Computed values

La2PbI2 (P-3m1); HISS+SOC; calculated band-gap energy 0.18 eV
AgAl3(110) surface (P4/nmm), 10.2 Å film; r²SCAN+SOC; calculated band-gap energy 0.00 eV
AgBSe2 (P-1), ultrathin sheet, 2 layers; N12-SX; calculated band-gap energy 2.15 eV
NpSe (Fm-3m), (110) surface, 6.0 Å film; DFT (LDA); calculated band-gap energy 0.00 eV
Sc5Al3(110) surface (P4/mmm), 11.0 Å film; DFT-HSE06; calculated band-gap energy 0.00 eV
Sc3Se (I-4); DFT-HSE06; calculated band-gap energy 0.00 eV
Hf3NbCN2(100) surface (I4mm), 4.5 Å film; DFT-PBEsol; calculated band-gap energy 0.00 eV
SrZnGa(11-20) surface (P63/mmc), 6.8 Å film; HISS+SOC; calculated band-gap energy 0.00 eV
YAgSe2 (P-3m1); DFT-HSE06; calculated band-gap energy 1.97 eV
PtTe2 (P63mc), ultrathin sheet, 3 layers; HSE06+D3(BJ); calculated band-gap energy 0.00 eV [measured: PtTe2 (layered 1T, P-3m1): band gap 0.5 eV (monolayer, scanning tunneling spectroscopy)]
TaWCo4(10-10) surface (P-3m1), 8.1 Å film; DFT-PBEsol; calculated band-gap energy 0.00 eV
Cu2InGaSe2Te2(100) surface (C2), 14.7 Å film; DFT-PBEsol; calculated band-gap energy 0.81 eV
ZnIn2SeS3 (Cm); B1WC; calculated band-gap energy 2.18 eV
Rb5AgAs2 (R-3m); r²SCAN+rVV10+SOC; calculated band-gap energy 0.97 eV
CsZnInP2(100) surface (C2/m), 13.3 Å film; DFT-HSE06; calculated band-gap energy 1.40 eV
Cs2In2As2O(010) surface (C2/m), 4.3 Å film; DFT-HSE06; calculated band-gap energy 1.39 eV